| Formula | Space group | Case | Method | Average volume per atom [A^3/atom] | measured |
|---|---|---|---|---|---|
| GeSi3O8 | P312 | - | rigid-ion Morse (force field) | 18 | - |
| WSSe | P3m1 | - | GFN1-xTB (tight binding) | 18 | - |
| Cu2CdSnO4 | P-3m1 | +0.5% biaxial strain in the (10-10) plane | MACE-MPA-0 (machine-learned potential) | 15 | - |
| Cu | Fm-3m | - | MEAM (force field) | 12 | volume = 11.49 Å³/atom (180 K, diffraction) |
| BAlNSb | Pmm2 | at 9 GPa | PET-MAD-S 1.6 (machine-learned potential) | 13 | - |
| Hf3Zr3SiC2N3 | Cm | +1.6% biaxial strain in the (001) plane | PET-OMat-S (machine-learned potential) | 14 | - |
| ZrS2 | P21/c | -0.75% uniaxial strain along [001] | DFT-PBEsol | 20 | - |
| NbWGeSi3 | Amm2 | +2.4% biaxial strain in the (100) plane | DFT-PBE | 15 | - |
| Ca4CSeI2 | C2/m | - | MACE-MPA-0 (machine-learned potential) | 28 | - |
| WGeSi | I4mm | +1% biaxial strain in the (001) plane | PET-OMat-S (machine-learned potential) | 15 | - |
| InGaO3 | R32 | +2.4% biaxial strain in the (0001) plane | RPBE | 12 | unstrained InGaO3 (P63/mmc): volume = 11.42 Å³/atom (diffraction) |
| HfZr3O8 | Amm2 | - | rev-vdW-DF2 | 11 | - |
| TiTaC2 | R-3m | -0.8% uniaxial strain along [1-100] | SevenNet-0 (machine-learned potential) | 11 | - |
| TaIrAl2 | I-4m2 | - | MACE-MPA-0 (machine-learned potential) | 15 | - |
| ZrSi | Cmmm | - | DFT-r2SCAN | 18 | ZrSi (Cmcm): volume = 17.49 Å³/atom (diffraction) |
| In2GaAl2Sb5 | Cm | -3% biaxial strain in the (001) plane | rSCAN | 30 | - |